With r2SCAN, we obtain for K2Mg2Be3F12 [P2_13, cubic] an atomic volume of 12.6 Å3/atom. Experimentally, it has a volume of 12.67 Å³/atom (diffraction).

With r2SCAN, we obtain for ZrTi2PdO [I4/mcm, tetragonal] an atomic volume of 14.7 Å3/atom.

With r²SCAN+rVV10, we obtain for Ga2GeO5 [P-1, triclinic] an atomic volume of 10.4 Å3/atom.

With HSE06, we obtain for NaZn2InTe4 [I-42m, tetragonal] an atomic volume of 33.2 Å3/atom.

With r2SCAN, we obtain for NaZnGe [Imm2, orthorhombic] an atomic volume of 19.3 Å3/atom.

Calculations on Pd4S [P-42_1c, tetragonal] with revTPSS yield an atomic volume of 14.5 Å3/atom.

Calculations on ZrTiC [Imma] with r2SCAN yield an atomic volume of 15.4 Å3/atom.

Calculations on CaMo6Te8 [R-3, rhombohedral] with r²SCAN+rVV10 yield an atomic volume of 24.9 Å3/atom.

Calculations on Cd3ZnS4 [P-43m] with HSEsol yield an atomic volume of 23.2 Å3/atom.

With r²SCAN+rVV10, we obtain for ullmannite-type NiSbSe an atomic volume of 18.7 Å3/atom. As measured, it has a volume of 18.79 Å³/atom (diffraction).

With r2SCAN, we obtain for MgTi5O11 [Cmc2_1, orthorhombic] an atomic volume of 11.8 Å3/atom.

Calculations on ZnTi5N6 [C2/m, monoclinic] with PBEsol yield an atomic volume of 9.4 Å3/atom.

With r²SCAN+rVV10, we obtain for Y6ScS8 [Fm-3m, cubic] an atomic volume of 21.9 Å3/atom.

With r²SCANh, we obtain for Mg3ZnSe4 [P-43m] an atomic volume of 25.4 Å3/atom.

Calculations on La4Ti3O12 [R-3, rhombohedral] with r2SCAN yield an atomic volume of 12.3 Å3/atom. Experimentally, it has a volume of 12.33 Å³/atom (diffraction).

With r2SCAN, we obtain for rocksalt ZrN [Fm-3m, cubic] an atomic volume of 12.1 Å3/atom. Experiment gives it a volume of 11.99 Å³/atom (diffraction).